DFT results

1. 2H-WS2 (P63/mmc), +1.2% shear strain between [11-20] and [1-100]: r2SCAN+rVV10 harmonic mean of the directional hole effective masses 0.699 m0 [expt.: WS2 (single layer, P63/mmc): hole mass = 0.4 m_e (monolayer, film, 110 K, ARPES)]
2. As₂BaCa₃N₂Zn₂ (No. 6): DFT (r2SCAN) harmonic mean of the directional hole effective masses 0.256 m0, median ħω of optical transitions 4.139 eV
3. Ag₂GaS₄Sc (No. 1): DFT (PBEsol) mean atomic volume 22.0 Å3/atom
4. LaCoGe (P4/nmm), -0.75% biaxial strain in the (001) plane: rVV10 mean atomic volume 21.0 Å3/atom [expt.: unstrained LaCoGe (P4/nmm): volume = 20.60 Å³/atom (diffraction)]